Simulation summary

V4Cu2CN [P-3m1, #164] by DFT (r2SCAN) -> electronic DOS in a window of about ±0.2 eV centered on the Fermi energy 0.757 states/eV per atom
NiAl [P3m1, #156] by OFR2 -> electronic DOS in a window of about ±0.2 eV centered on the Fermi energy 0.587 states/eV per atom
RuCu4 [I4/mmm, #139] by DFT (r2SCAN) -> electronic DOS in a window of about ±0.2 eV centered on the Fermi energy 0.654 states/eV per atom, isotropically averaged Drude plasma energy 6.400 eV, in-plane Drude plasma frequency 7.095 eV, free-carrier plasma energy in the c direction 4.710 eV, direction-averaged ρλ 7.267 10⁻¹⁶ Ω m², ρλ perpendicular to the c-axis 6.008 10⁻¹⁶ Ω m²
BaPtCd3 [I4mm] by DFT (LDA) -> electronic DOS in a window of about ±0.2 eV centered on the Fermi energy 0.481 states/eV per atom
Ag4CaSb2 [R-3m, #166] by DFT-PBEsol -> electronic DOS in a window of about ±0.2 eV centered on the Fermi energy 0.172 states/eV per atom, Hill shear modulus 16.65 GPa, E_VRH 46.01 GPa, elastic stiffness coefficient c11 130.6 GPa, elastic stiffness coefficient c12 61.43 GPa, elastic stiffness coefficient c13 36.50 GPa
RhNi2AgAl4 [P4/mmm, #123] by rev-vdW-DF2 -> electronic DOS in a window of about ±0.2 eV centered on the Fermi energy 0.444 states/eV per atom
CaCu2GaAl [I-4m2, #119] by r²SCAN+SOC -> electronic DOS in a window of about ±0.2 eV centered on the Fermi energy 0.439 states/eV per atom
LaRh2B2N [I4/mmm, #139] by DFT-PBEsol -> electronic DOS in a window of about ±0.2 eV centered on the Fermi energy 0.169 states/eV per atom, Hill shear modulus 88.45 GPa, E_VRH 233.6 GPa, elastic stiffness coefficient c11 310.3 GPa, elastic stiffness coefficient c12 171.4 GPa, elastic stiffness coefficient c13 160.4 GPa
Nb2Cu [Fmmm, #69] by hybrid DFT (HSE06) -> electronic DOS in a window of about ±0.2 eV centered on the Fermi energy 0.590 states/eV per atom, average band velocity magnitude at E_F 5.272 10⁵ m/s
BaCaMg [I4mm, #107] by DFT (LDA) -> electronic DOS in a window of about ±0.2 eV centered on the Fermi energy 1.078 states/eV per atom, average band velocity magnitude at E_F 3.214 10⁵ m/s
CaZn5As4 [P-3m1, #164] by DFT (r2SCAN) -> electronic DOS in a window of about ±0.2 eV centered on the Fermi energy 0.113 states/eV per atom
Y2HfIn2 [Immm] by TM -> electronic DOS in a window of about ±0.2 eV centered on the Fermi energy 1.131 states/eV per atom
CuIn [P6_3/mmc, #194], uniaxial ε_[1-100] = +3%, ε_⊥ = 0 by hybrid DFT (HSE06) -> electronic DOS in a window of about ±0.2 eV centered on the Fermi energy 0.384 states/eV per atom, average band velocity magnitude at E_F 12.02 10⁵ m/s, strain energy per atom 6.148 meV per atom, axial stress under uniaxial loading (tensile positive) 2.886 GPa
Ni5InTe [P4/mmm, #123] by hybrid DFT (HSE06) -> electronic DOS in a window of about ±0.2 eV centered on the Fermi energy 0.398 states/eV per atom, Hill shear modulus 42.48 GPa, E_VRH 116.4 GPa, elastic stiffness coefficient c11 185.1 GPa, elastic stiffness coefficient c12 114.6 GPa, elastic stiffness coefficient c13 140.5 GPa
NiAs-type NiS by LAK -> electronic DOS in a window of about ±0.2 eV centered on the Fermi energy 0.646 states/eV per atom, average band velocity magnitude at E_F 3.354 10⁵ m/s
Rh2CuAl2 [P3m1, #156] by hybrid DFT (HSE06) -> electronic DOS in a window of about ±0.2 eV centered on the Fermi energy 0.243 states/eV per atom
Sc4AgAl3 [I4/mmm] by DFT (r2SCAN) -> electronic DOS in a window of about ±0.2 eV centered on the Fermi energy 0.607 states/eV per atom
YRh2PtB [P4/mmm, #123] by PBEsol+U -> electronic DOS in a window of about ±0.2 eV centered on the Fermi energy 0.056 states/eV per atom
InSn [P4/mmm, #123], uniaxially strained by +1% along [100] by DFT (LDA) -> electronic DOS in a window of about ±0.2 eV centered on the Fermi energy 0.513 states/eV per atom, average band velocity magnitude at E_F 11.06 10⁵ m/s
TaNbGe2Si2 [Amm2, #38] by mBEEF -> electronic DOS in a window of about ±0.2 eV centered on the Fermi energy 0.284 states/eV per atom
Al3PAs2 [I4/mmm] by DFT (LDA) -> electronic DOS in a window of about ±0.2 eV centered on the Fermi energy 0.386 states/eV per atom
α-TiPd by DFT (LDA) -> electronic DOS in a window of about ±0.2 eV centered on the Fermi energy 1.160 states/eV per atom, average band velocity magnitude at E_F 3.012 10⁵ m/s
HfZrSi [P4/nmm, #129] by DFT (r2SCAN) -> electronic DOS in a window of about ±0.2 eV centered on the Fermi energy 0.586 states/eV per atom
NbGa [Cmcm], -1.5% biaxial strain in the (010) plane by rSCAN (remark: doubtful: the average over energy may be far from the value at the Fermi level itself, and can even change the other way) -> electronic DOS in a window of about ±0.2 eV centered on the Fermi energy 0.242 states/eV per atom
YGe3 [Cmcm, #63], uniaxially strained by +2% along [010] by WC -> electronic DOS in a window of about ±0.2 eV centered on the Fermi energy 0.305 states/eV per atom
anti-CdI2-type Ti2O, uniaxially strained by +2% along [1-100] by GFN1-xTB (tight binding) -> electronic DOS in a window of about ±0.2 eV centered on the Fermi energy 2.296 states/eV per atom, average band velocity magnitude at E_F 0.802 10⁵ m/s, strain energy per atom 2.721 meV per atom, axial stress under uniaxial loading (tensile positive) 3.368 GPa
TiPtHg [P4/nmm, #129] by vdW-DF2 (remark: doubtful: it relaxed to a cell whose proportions differ from the given one's by over 8%) -> electronic DOS in a window of about ±0.2 eV centered on the Fermi energy 0.834 states/eV per atom
NiRu [Pm-3m, #221], at the lattice parameters of NiMn by r²SCAN+SOC -> electronic DOS in a window of about ±0.2 eV centered on the Fermi energy 1.133 states/eV per atom, largest single-site spin moment (m_max) 0.005 μB
Hf3Ru3BP2 [P-62m] by TM -> electronic DOS in a window of about ±0.2 eV centered on the Fermi energy 0.409 states/eV per atom
InGa2Se2 [Cm, #8], at the lattice parameters of InGa2Te2 by DFT (LDA) -> electronic DOS in a window of about ±0.2 eV centered on the Fermi energy 0.312 states/eV per atom
Sr2Cr3As2O2 [I-4m2, #119], -3% (001) biaxial strain, out-of-plane dimension fixed by HSEsol -> electronic DOS in a window of about ±0.2 eV centered on the Fermi energy 0.209 states/eV per atom, spin polarization around the Fermi energy 12.86 %, largest single-site spin moment (m_max) 3.503 μB, strain energy per atom 26.21 meV per atom, average in-plane stress (tensile positive) -9.235 GPa [measured: unstrained Sr2Cr3As2O2 (I4/mmm): ordered moment = 3.34 μB (for Cr, neutron powder diffraction)]
ZrNbAlC [P-6m2, #187] by hybrid DFT (HSE06) -> electronic DOS in a window of about ±0.2 eV centered on the Fermi energy 0.284 states/eV per atom